Computed values

According to PET-OMat-S (machine-learned potential), tetragonal ZnInCo$_{2}$Ir$_{2}$Hf$_{2}$ (#115) has an atomic volume of 15.9 Å³ per atom.
According to r2SCAN, Rb2GeBr4 (I4/mmm) has an atomic volume of 37.0 Å³ per atom.
According to PBEsol, La2Ti2O7 (P21) has an atomic volume of 12.5 Å³ per atom. Measurements on it find a volume of 12.65 Å³/atom (diffraction).
According to rev-vdW-DF2, A7 P (R-3m) (+1% uniaxial strain along [1-100]) has an atomic volume of 16.2 Å³ per atom. Experimentally, unstrained P (Cmce) has a volume of 19.03 Å³/atom (293 K, diffraction).
At the r2SCAN+D3(BJ) level, triclinic C$_{5}$H$_{12}$Cl$_{2}$N$_{4}$OZn (#2) (at 1.5 GPa) shows an atomic volume of 9.4 Å³ per atom. Experiment gives C5H12Cl2N4OZn (P-1) at ambient pressure a volume of 11.14 Å³/atom (100 K, diffraction).
According to rev-vdW-DF2, Pt3TiTeSe7 (Cm) (+1.6% biaxial strain in the (001) plane) has an atomic volume of 22.6 Å³ per atom.
According to PBEsol, CuSn5Sb4 (I4/mmm) has an atomic volume of 26.5 Å³ per atom.
At the rVV10 level, monoclinic C$_{18}$F$_{12}$ (#15) shows an atomic volume of 11.9 Å³ per atom.
At the PBEsol level, monoclinic Al$_{2}$Sc$_{2}$YN$_{5}$ (#12) (+1% isotropic strain within the (001) plane) shows an atomic volume of 10.9 Å³ per atom.
At the SevenNet-l3i5+D3(BJ) (machine-learned potential) level, rhombohedral Al$_{3}$Ga$_{4}$NAs$_{6}$ (#160) shows an atomic volume of 21.0 Å³ per atom.
According to r2SCAN, Hf4Ru5Zn (P4/mmm) (at 15 GPa) has an atomic volume of 15.2 Å³ per atom.
According to SevenNet-0 (machine-learned potential), Mg2Al3GaO8 (R-3m) has an atomic volume of 10.0 Å³ per atom.
At the PBEsol level, trigonal NiCo$_{2}$Ti$_{3}$Si$_{3}$ (#156) shows an atomic volume of 14.1 Å³ per atom.
According to PBEsol, rhombohedral Ag$_{2}$KSbCl$_{6}$ (#146) has an atomic volume of 29.1 Å³ per atom.
According to PBEsol, tetragonal BiY$_{2}$S$_{2}$ (#139) has an atomic volume of 26.7 Å³ per atom.
At the optPBE-vdW level, rhombohedral Mn$_{3}$TaHf$_{2}$ (#166) shows an atomic volume of 15.7 Å³ per atom.
At the HSE06 level, cubic Cu$_{3}$MoSe$_{4}$ (#215) shows an atomic volume of 23.0 Å³ per atom.
According to r2SCAN, orthorhombic MnCu$_{2}$AgSe$_{4}$ (#40) has an atomic volume of 22.3 Å³ per atom.
At the PBEsol level, monoclinic Cd$_{2}$MgTe$_{3}$ (#5) shows an atomic volume of 30.0 Å³ per atom.
According to CHGNet 0.3.0 (machine-learned potential), LuGa2Al2 (I4/mmm) (+2% biaxial strain in the (001) plane) has an atomic volume of 19.1 Å³ per atom.
At the PBEsol level, orthorhombic Zr$_{3}$Ge$_{4}$ (#63) (-1% isotropic strain within the (100) plane) shows an atomic volume of 18.1 Å³ per atom.
According to r2SCAN+rVV10, GeBiSbTe4 (No. 8) ((100) in-plane biaxial strain of -3.6%) has an atomic volume of 31.0 Å³ per atom.
At the GFN1-xTB (tight binding) level, In6As5Sb (P3m1) shows an atomic volume of 29.2 Å³ per atom.
At the PET-OMat-S (machine-learned potential) level, cubic RhMo$_{3}$ (#223) shows an atomic volume of 15.4 Å³ per atom.
According to r2SCAN, A-La$_{2}$O$_{3}$ has an atomic volume of 16.4 Å³ per atom. As measured, La2O3 (Ia-3) has a volume of 18.62 Å³/atom (diffraction).
According to GAM, tetragonal MgHg$_{2}$STe$_{2}$ (#119) (-0.5% isotropic strain within the (110) plane) has an atomic volume of 34.1 Å³ per atom.
At the LDA level, 1T-TiSeS (#156) shows an atomic volume of 18.5 Å³ per atom.
According to PBEsol, monoclinic Ca$_{5}$P$_{8}$ (#12) has an atomic volume of 21.8 Å³ per atom.
According to rMS-RPBEl, Ti5Cd3 (Cmmm) has an atomic volume of 18.3 Å³ per atom.
At the PBEsol level, monoclinic Zn$_{3}$Cd$_{2}$Se$_{3}$Te$_{2}$ (#8) shows an atomic volume of 26.8 Å³ per atom.
At the SevenNet-l3i5+D3(BJ) (machine-learned potential) level, cubic NbHfCaNaO$_{6}$ (#216) shows an atomic volume of 13.2 Å³ per atom.
According to PET-OMAD-S+D3(BJ) (machine-learned potential), monoclinic NbNO$_{2}$F$_{6}$ (#12) (at 1.5 GPa) has an atomic volume of 12.9 Å³ per atom.